DFT results

Li₂PtSb in F4̄3m by PBE → density of electronic states g(E) within roughly 0.2 eV on either side of the Fermi level 0.314 states/eV per atom, average band velocity magnitude at E_F 8.095 10⁵ m/s, isotropic shear modulus μ (Hill approximation) 29.07 GPa, Young's modulus (Voigt–Reuss–Hill average) 77.71 GPa, elastic stiffness constant C11 92.74 GPa, elastic stiffness constant C12 72.62 GPa
germanium(IV) sulfide in Pa3̄, on the lattice of SnS2 by PBE → nearest-neighbor distance averaged over all atoms 2.618 angstrom, mean bond length between the Ge site and its 6 nearest neighbours 2.618 angstrom
α-calcium fluoride by WC → isotropic shear modulus μ (Hill approximation) 42.21 GPa, Young's modulus (Voigt–Reuss–Hill average) 108.9 GPa, elastic stiffness constant C11 166.4 GPa, elastic stiffness constant C12 46.28 GPa, elastic stiffness constant C44 33.22 GPa [expt.: shear modulus 42.7 GPa, Young's modulus 111 GPa (polycrystal, conventional grain size), C11 164 GPa (cubic, single crystal, 298 K), C12 43.3 GPa (fluorite, single crystal), C44 33.8 GPa (298 K, ultrasonic pulse superposition)]
Zn2SnO4 in Pbam by HSE06@PBE → theoretical energy gap 3.01 eV
PbGeBr₄ in C2/m by PBEsol (remark: doubtful) → harmonic mean of the directional hole effective masses 1.375 m0
Al₃PAsSb in P3m1, -1.5% biaxial strain in the (0001) plane by HSE06@PBE → theoretical min. direct gap 1.393 eV
Mg2CdPI2Cl in P4/mmm, +2% uniaxial strain along [001], other dimensions held by PBE → nearest-neighbor distance averaged over all atoms 2.840 angstrom, minimum first-shell distance around Cl 2.840 angstrom, longest Cl bond length in the first coordination shell 2.840 angstrom
niobium oxide arsenate in P4/nmm, +2% uniaxial strain along [110], other dimensions held by PBE → conduction-band effective mass 0.49 m0
tin(II) fluoride in P4₁2₁2, -1% biaxial strain in the (110) plane by PBE → lattice parameter a 5.263 angstrom, c-axis lattice parameter 8.498 angstrom, mass per unit volume 4.422 g/cm3, nearest-neighbor distance averaged over all atoms 2.123 angstrom, minimum first-shell distance around Sn 2.123 angstrom, longest Sn bond length in the first coordination shell 2.370 angstrom [expt.: unstrained SnF2 (C2/c): density 4.85 g/cm³ (293 K)]
rock-salt PbTe in Fm-3m, -1% uniaxial strain along [001] by PET-OMAD-S (machine-learned potential) → E_strain 1.285 meV per atom, stress along the uniaxial loading direction (positive for tension) -1.260 GPa
Al₃NP₂ in P3m1, +3% biaxial strain in the (0001) plane by r2SCAN → E_strain 19.63 meV per atom, half-trace of the in-plane stress tensor (compression negative) 5.985 GPa
SnPbSeTe, sheet by r2SCAN → theoretical energy gap 0.99 eV
LiMg₂ in P6₃/mmc, +2% uniaxial strain along [0001], other dimensions held by PBE → nearest-neighbor distance averaged over all atoms 3.110 angstrom, minimum first-shell distance around Li 3.110 angstrom, longest Li bond length in the first coordination shell 3.151 angstrom
ordered In₀.₅Al₀.₂₅Ga₀.₂₅As in P3m1, at 1.5 GPa by PBEsol → volumetric strain -2.322 %
CaMgS2 in P4/mmm by revTPSS → theoretical min. direct gap 2.540 eV
ordered Sc₀.₇₅Al₀.₂₅N in Pm3̄m by PET-MAD-S 1.6 (machine-learned potential) → minimum optical phonon frequency ω_min at the Γ point (imaginary modes negative) -89.58 cm^-1
ordered PbHgSe₀.₅Te₁.₅ in Pm by PBEsol → theoretical energy gap 0.16 eV
MoTaAs₃ in C2/m, -0.5% uniaxial strain along [100] by PBE → density of electronic states g(E) within roughly 0.2 eV on either side of the Fermi level 0.420 states/eV per atom, E_strain 0.178 meV per atom, stress along the uniaxial loading direction (positive for tension) -0.698 GPa
RuGeO₄ in Cmmm by revPBE (remark: doubtful: it includes the strain energy of another functional's geometry) → formation energy -1.07 eV per atom
γ-gallium(II) selenide in R3m, -1% biaxial strain in the (0001) plane by r²SCAN+D3(BJ) (remark: doubtful) → conduction-band effective mass 0.33 m0 [expt.: unstrained GaSe (phase not stated): electron mass 0.5 m_e (in the basal plane)]
PbSi₃C₃Sn in P3m1, +4.5% shear strain between [1-100] and [0001] by LDA → density of electronic states g(E) within roughly 0.2 eV on either side of the Fermi level 0.210 states/eV per atom
ScPb₂BiO₆ in Imm2 by PBE → average volume per atom 15.1 Å³/atom
W4GaAlC2 in P-6m2, -0.5% uniaxial strain along [0001] by CHGNet 0.3.0 (machine-learned potential) → E_strain 0.075 meV per atom, stress along the uniaxial loading direction (positive for tension) -0.355 GPa
AlB₂As₃ in Cmc2₁, at 16 GPa by r2SCAN → average volume per atom 14.6 Å³/atom